{"formula": "Ti6Al3C2N", "sg": "P6322", "case": "+0.75% biaxial strain in the (0001) plane", "xc": "MGGAC", "N(E) within ~0.4 eV of E_F [states/eV per atom]": 0.375}
{"formula": "V5Ge3", "sg": "P63/mcm", "case": "+1.5% biaxial strain in the (0001) plane", "xc": "CHGNet 0.3.0 (machine-learned potential)", "energy relative to the unstrained structure [meV per atom]": 3.393, "⟨σ_∥⟩ (tension positive) [GPa]": 2.595}
{"formula": "cubic quadruple perovskite Mn7LaO12", "xc": "MACE-MPA-0 (machine-learned potential)", "atomic volume [A^3/atom]": 11}
{"formula": "KCN (potassium cyanide)", "sg": "Cc", "case": "at p = 2 GPa", "xc": "r²SCAN", "atomic volume [A^3/atom]": 20}
{"formula": "ZnS (zinc sulfide)", "sg": "P3m1", "case": "at p = 2 GPa", "xc": "r²SCAN", "atomic volume [A^3/atom]": 19, "measured": "ZnS (16-layer polytype, P63mc) at ambient pressure: volume 19.78 Å³/atom (diffraction)"}
{"formula": "ZnSnSb2 (zinc tin antimonide)", "sg": "I-42d", "xc": "HISS", "calculated bandgap [eV]": 0.9, "measured": "band gap 0.4 eV (chalcopyrite, 298 K)"}
{"formula": "ZnHg2S2Se", "sg": "I4mm", "xc": "r²SCAN", "remark": "doubtful: two programs disagree under PBEsol", "Im(ñ) at 589 nm": 0.693}
{"formula": "NiAg2CuO4", "sg": "P2/m", "case": "+1% biaxial strain in the (001) plane", "xc": "PBEsol", "remark": "doubtful", "atomic volume [A^3/atom]": 12}
{"formula": "CuFe2Zr3", "sg": "Cmmm", "xc": "PET-OMat-S (machine-learned potential)", "bulk modulus [GPa]": 127}
{"formula": "MoIrAu", "sg": "P21/m", "xc": "HSE06", "bulk modulus [GPa]": 278}
{"formula": "SO3 (sulfur trioxide)", "sg": "P2_1/c", "xc": "DD-RSH-CAM", "calculated lowest direct bandgap [eV]": 10.79, "median of the optical transition energies [eV]": 16.82}
{"formula": "Ag2NiAu", "sg": "P4/mmm", "case": "at 6 GPa", "xc": "PET-OMAD-S (machine-learned potential)", "atomic volume [A^3/atom]": 15}
{"formula": "Sr2Ca2SiGe", "sg": "P-4m2", "case": "at p = 1.5 GPa", "xc": "PBEsol", "atomic volume [A^3/atom]": 32}
{"formula": "ullmannite-type BiIrSe", "case": "ε_[111] = +0.8%, uniaxial", "xc": "SevenNet-l3i5 (machine-learned potential)", "atomic volume [A^3/atom]": 22}
{"formula": "Al2Cr3ZrC2", "sg": "P3m1", "xc": "PET-OMat-S (machine-learned potential)", "bulk modulus [GPa]": 136}
{"formula": "CrLi3H6", "sg": "C2/m", "xc": "PBEsol+SOC", "total magnetic moment per atom [Bohr magnetons per atom]": 0.3}
{"formula": "C10H2I2O2S2", "sg": "P2_1/c", "case": "at p = 4.5 GPa", "xc": "rVV10", "m_h* (harmonic average over directions) [mₑ]": 2.289}
{"formula": "Ge2Si7C", "sg": "Imm2", "xc": "HSE06", "calculated bandgap [eV]": 0.5}
{"formula": "V6AlGa", "sg": "P-4m2", "case": "-1% biaxial strain in the (001) plane", "xc": "MS-PBEl", "N(E) within ~0.4 eV of E_F [states/eV per atom]": 1.266, "spin polarisation near the Fermi level [%]": -9.29, "largest atomic spin magnetic moment [μB]": 0.476}
{"formula": "GeSi5C5Sn", "sg": "Pmm2", "xc": "optB88-vdW", "remark": "doubtful: it includes the strain energy of another functional's geometry", "formation energy from the elements [eV/atom]": 0.2}
{"formula": "CoRu2Mo", "sg": "Cmcm", "xc": "MACE-MPA-0 (machine-learned potential)", "atomic volume [A^3/atom]": 13}
{"formula": "Cu2Ag2Co", "sg": "I4/mmm", "case": "ε_biax = +1% in the (001) plane", "xc": "EAM (force field)", "energy relative to the unstrained structure [meV per atom]": 0.522, "⟨σ_∥⟩ (tension positive) [GPa]": 0.557}
{"formula": "BaCrO4 (barium chromate)", "sg": "Pnma", "xc": "r²SCAN", "formation energy from the elements [eV/atom]": -2.5, "measured": "formation enthalpy -1428 kJ/mol (298 K)"}
{"formula": "Al3Ba7O2", "sg": "Cmmm", "xc": "PBEsol", "bulk modulus [GPa]": 34}